{"compound": "Bi2GaIn", "space_group": "P4/mmm", "method": "PET-OMat-S (machine-learned potential)", "remark": "doubtful: it relaxed to a cell whose proportions differ from the given one's by over 8%", "V/N [Å³/atom]": 28.4}
{"compound": "cubic TaBiBa2O6", "system": "+1% uniaxial deformation along [111]", "method": "AM05", "V/N [Å³/atom]": 15.9}
{"compound": "In3BP4", "space_group": "Pm", "method": "PET-OMat-S (machine-learned potential)", "V/N [Å³/atom]": 22.1}
{"compound": "LaLi3", "space_group": "P4/mmm", "method": "r2SCAN meta-GGA", "remark": "doubtful", "V/N [Å³/atom]": 27.7}
{"compound": "GeCdZn4O6", "space_group": "Cm", "method": "SevenNet-l3i5 (machine-learned potential)", "V/N [Å³/atom]": 13.7}
{"compound": "rutile (titania)", "system": "+1.5% equibiaxial strain in (001)", "method": "SevenNet-l3i5 (machine-learned potential)", "V/N [Å³/atom]": 10.9, "observed": "unstrained TiO2 (P42/mnm): volume = 10.39 Å³/atom (diffraction)"}
{"compound": "B2NP", "space_group": "R3m", "method": "DFT-LDA", "V/N [Å³/atom]": 8.6}
{"compound": "Sn2CaSrO6", "space_group": "P4/mmm", "method": "DFT (PBEsol)", "V/N [Å³/atom]": 13.2}
{"compound": "HfGeTi2O8", "space_group": "P422", "system": "at 20 GPa", "method": "DFT (PBE)", "V/N [Å³/atom]": 9.3}
{"compound": "beta-lithium aluminide", "space_group": "Fd-3m", "system": "at 5 GPa", "method": "r2SCAN meta-GGA", "V/N [Å³/atom]": 14.6}
{"compound": "Co3NiSi8", "space_group": "I4/mmm", "method": "GFN1-xTB (tight binding)", "V/N [Å³/atom]": 13.9}
{"compound": "ReCrS4", "space_group": "P2/m", "method": "DFT (PBEsol)", "V/N [Å³/atom]": 14.6}